{"compound": "CdGe7Te8", "space_group": "R3m", "method": "r2SCAN+rVV10", "formation energy from the elements [eV atom⁻¹]": -0.08}
{"compound": "Ni12O13", "space_group": "R-3", "method": "HSE06 hybrid DFT", "volume [Å³/atom]": 9.3}
{"compound": "OsW2Te4", "space_group": "P1", "method": "strained cells' stresses (r2SCAN+rVV10)", "AMSET input longitudinal modulus [GPa]": 88}
{"compound": "ZnMoN2(20-25) surface", "space_group": "P63mc", "method": "r2SCAN+rVV10", "γ_surf [J m-2]": 2.62}
{"compound": "Na2AuP", "space_group": "Cmcm", "method": "r2SCAN meta-GGA", "bulk modulus [GPa]": 36}
{"compound": "pyrochlore Y2Ge2O7", "space_group": "Fd-3m", "method": "r2SCAN meta-GGA", "high-frequency dielectric constant ε∞ (r2SCAN)": 4.08}
{"compound": "Mo2Tc", "space_group": "P-3m1", "method": "r2SCAN meta-GGA", "ρ(300 K) [uOhm cm]": 28.3}
{"compound": "Pd5Au6Sb", "space_group": "P4/mmm", "method": "r2SCAN meta-GGA", "bulk modulus [GPa]": 162}
{"compound": "CrSiS3", "space_group": "C2/m", "system": "temperature: 300", "method": "Boltzmann equation in r2SCAN+rVV10", "mean relative phonon linewidth at 300 K (BTE, r2SCAN) [%]": 0.38, "Wigner coherence term as a fraction of the total lattice thermal conductivity at 300 K (r2SCAN, Boltzmann transport) [%]": 0.62}
{"compound": "RuSi2", "space_group": "Cmce", "method": "r2SCAN meta-GGA", "calculated bandgap energy [eV]": 0.78}
{"compound": "InGa12AlN14", "space_group": "Pmm2", "method": "r2SCAN meta-GGA", "shear modulus G [GPa]": 108, "tensile modulus [GPa]": 272}
{"compound": "SnGe5Si4", "space_group": "P1", "method": "r2SCAN meta-GGA", "lattice contribution to the thermal conductivity at 300 K, maximized over direction (Boltzmann equation, r2SCAN functional) [W/(m K)]": 26.63}
{"compound": "trirutile-type Bi2MgO6", "method": "r2SCANh", "calculated bandgap energy [eV]": 0.97, "experiment": "band gap 1.66 eV (trirutile, powder, UV-Vis diffuse reflectance)"}
{"compound": "ZrCoAs", "space_group": "F-43m", "system": "temperature: 300", "method": "r2SCAN meta-GGA", "lattice contribution to the c-axis thermal conductivity at 300 K from Boltzmann transport theory at the r2SCAN level [W/(m K)]": 23.39}
{"compound": "BaO", "space_group": "P4/nmm", "method": "r2SCAN meta-GGA", "formation energy from the elements [eV atom⁻¹]": -2.65, "experiment": "BaO (Fm-3m): formation enthalpy -558 kJ/mol (298 K)"}
{"compound": "SrAl4C2N2", "space_group": "P42/m", "method": "r2SCAN meta-GGA", "bulk modulus [GPa]": 154}